{"compound": "HfSi6Ta2 (001) surface", "space_group": "C222, orthorhombic", "system": "13.3 Å thin film", "method": "PBE", "remark": "doubtful: it includes the strain energy of another functional's geometry", "surface energy per unit area [J m⁻²]": 2.33}
{"compound": "Ba2S4Sn", "space_group": "P2_1/c, monoclinic", "system": "As_S (site 1 of 4), substituted fraction x = 1/16", "method": "HSE06@PBE", "computed E_LUMO − E_HOMO [eV]": 1.343, "total spin magnetic moment of the cell [μ_B]": 1, "highest spin moment of any atom [μ_B]": 0.261}
{"compound": "Ta", "space_group": "Im-3m, cubic", "method": "MACE-MPA-0 (machine-learned potential)", "K0 [GPa]": 203, "observed": "bulk modulus 200 GPa (bcc)"}
{"compound": "ordered Sr1.5Ca0.5HfSnO6", "space_group": "P-4, tetragonal", "method": "MACE-MPA-0 (machine-learned potential)", "cell volume per atom [Å^3/atom]": 13.6}
{"compound": "LiPd (11-20) surface", "space_group": "P-6m2, hexagonal", "system": "8.2 Å thin film", "method": "PBEsol", "work function [eV]": 3.66}
{"compound": "O2Ti", "space_group": "P3_221, trigonal", "method": "rigid-ion Morse (force field)", "cell volume per atom [Å^3/atom]": 19.2, "observed": "O2Ti (P42/mnm): volume 10.38 Å³/atom (diffraction)"}
{"compound": "orthorhombic GeSe", "system": "2D form, 3 monolayers", "method": "LDA", "ionization energy [eV]": 4.45, "observed": "GeSe (orthorhombic (GeS-type, Pnma)): ionisation energy 5.47 eV (photoemission)"}
{"compound": "ordered In0.2Al0.8N", "space_group": "R-3m, rhombohedral", "system": "neutral N_i, vs. pure elements, 40 atoms/cell", "method": "PBE", "remark": "doubtful: it includes the strain energy of another functional's geometry", "formation energy E_f [eV]": 4.91}
{"compound": "ordered Ga0.5Al0.5P0.5Sb0.5 (11-20) surface", "space_group": "R3m, rhombohedral", "system": "8.2 Å thin film", "method": "PBEsol", "ionization energy [eV]": 5.03}
{"compound": "CoNiW2 (110) surface", "space_group": "Pmmm, orthorhombic", "system": "8.6 Å thin film", "method": "AM05", "remark": "doubtful: it includes the strain energy of another functional's geometry", "surface energy per unit area [J m⁻²]": 3.21}
{"compound": "FeMn", "space_group": "P4/mmm, tetragonal", "method": "LDA", "remark": "doubtful", "E_f [eV atom⁻¹]": 0.02}
{"compound": "BaMg4Si3", "space_group": "P4/mmm, tetragonal", "system": "neutral V_Si (8-fold site), vs. pure elements, 32 atoms/cell", "method": "PBE", "formation energy E_f [eV]": 1.75}
{"compound": "GaAl4As5", "space_group": "Cm", "system": "(010) surface, 6.0 Å film", "method": "PBEsol", "EA [eV]": 5.10}
{"compound": "Ru3Cu", "space_group": "P-6m2", "system": "Ag substituting for Cu, 25% Ag", "method": "PBEsol", "DOS within ~0.4 eV of EF [states/eV per atom]": 0.731}
{"compound": "ordered AlP0.2As0.8 (11-20) surface", "space_group": "R3m, rhombohedral", "system": "6.0 Å thin film", "method": "HSE06", "EA [eV]": 4.90}
{"compound": "ordered InAl0.5Ga0.5S3", "space_group": "R3, rhombohedral", "method": "PET-OMat-S+D3(BJ) (machine-learned potential)", "E_f [eV atom⁻¹]": -0.76}
{"compound": "orthorhombic perovskite KNbO3", "method": "PW91", "cell volume per atom [Å^3/atom]": 13.7, "observed": "volume 12.94 Å³/atom (diffraction)"}
{"compound": "ordered AlAs0.25P0.75", "space_group": "P-43m, cubic", "method": "MACE-MPA-0 (machine-learned potential)", "modulus of rigidity (Hill average) [GPa]": 43.10, "polycrystalline Young's modulus (Hill) [GPa]": 112.3, "frequency of the highest optical mode at Γ in the computed cell [cm^-1]": 402.1, "E_mix (ref. AlAs and AlP, both F-43m) [meV atom⁻¹]": 4.234, "ν (Hill average)": 0.302, "Vickers hardness predicted by an empirical model [GPa]": 6.509}
{"compound": "orthorhombic GeNi (100) surface", "system": "8.0 Å thin film", "method": "PBEsol", "surface energy per unit area [J m⁻²]": 2.02}
{"compound": "B3 OZn (110) surface", "system": "8.1 Å thin film", "method": "PBEsol", "surface energy per unit area [J m⁻²]": 1.05}
{"compound": "ZrCuSiAs", "space_group": "P4/nmm", "system": "neutral As-on-Cu antisite, 32-atom cell, from the pure elements", "method": "PET-OMat-S (machine-learned potential)", "formation energy E_f [eV]": 2.12}
{"compound": "MgN2Si", "space_group": "P3m1, trigonal", "system": "S_N (3-fold site), substituted fraction x = 1/18", "method": "r2SCAN+D3(BJ)", "substitution energy [eV]": 2.48}
{"compound": "LiZrNbCu", "space_group": "Pmm2", "system": "(010) surface, 6.5 Å film", "method": "r²SCAN", "remark": "doubtful: it includes the strain energy of another functional's geometry", "surface energy per unit area [J m⁻²]": 1.49}
{"compound": "C54 TiSi2", "space_group": "Fddd", "system": "(001) surface, 8.6 Å film", "method": "PBEsol", "work function [eV]": 3.53, "observed": "TiSi2 (Fddd): work function 3.95 eV"}
{"compound": "HfN3TiZr", "space_group": "Imm2, orthorhombic", "system": "neutral Ti_Hf, cell size N_atoms = 30", "method": "r²SCAN", "average outward movement of the atoms coordinating the defect site [Å]": -0.012, "largest displacement of a host atom [Å]": 0.086}
{"compound": "cubic Sn3Y", "method": "MS2", "DOS within ~0.4 eV of EF [states/eV per atom]": 0.460}
{"compound": "CoFeNi2 (110) surface", "space_group": "Pmmm, orthorhombic", "system": "8.0 Å thin film", "method": "LDA", "work function [eV]": 5.15}
{"compound": "Zr2S3Se", "space_group": "P3m1", "system": "Sb substituting for S (site 1 of 3), 1 in 12", "method": "PBE+D3(BJ)", "unit cell dimension a [Å]": 3.651, "c [Å]": 11.66, "doped-site bond distance d_avg, averaged over the 3 nearest neighbours [Å]": 2.923, "relative change in mean atomic volume [%]": 0.596}
{"compound": "ScTaO4", "space_group": "Cmc21", "method": "PBEsol", "cell volume per atom [Å^3/atom]": 12.6}
{"compound": "Ag3PdZn4", "space_group": "R-3m, rhombohedral", "method": "PBEsol", "density [g/cc]": 9.582, "average nearest-neighbor distance [Å]": 2.706, "unit cell dimension a [Å]": 5.665, "c [Å]": 12.94, "average distance between Ag and its 12 nearest neighbours [Å]": 2.769, "average distance between Pd and its 12 nearest neighbours [Å]": 2.769}
{"compound": "1T-TiSSe", "space_group": "P3m1", "method": "LDA", "cell volume per atom [Å^3/atom]": 18.6}
{"compound": "BaSnS2", "system": "(010) film, about 12 Å thick, with Sr for the outermost Ba", "method": "HSE06@PBE", "computed electronic band gap [eV]": 2.37}